DFT results

r2SCAN+U predicts that SrNi4O8 in R-3m has a heat of formation of -1.26 eV atom⁻¹.

DFT-r2SCAN predicts that rock salt lanthanum monosulfide in Fm-3m, No. 225 has a V/N of 25.6 Å3/atom. When it is measured, the volume is 24.24 Å³/atom (diffraction).

DFT-r2SCAN gives SnIn2ZnO6 in R3, No. 146 a K_0 of 166 GPa.

r2SCAN+rVV10 predicts that Bi2AgNi in P-3m1, No. 164 has a K_0 of 82 GPa.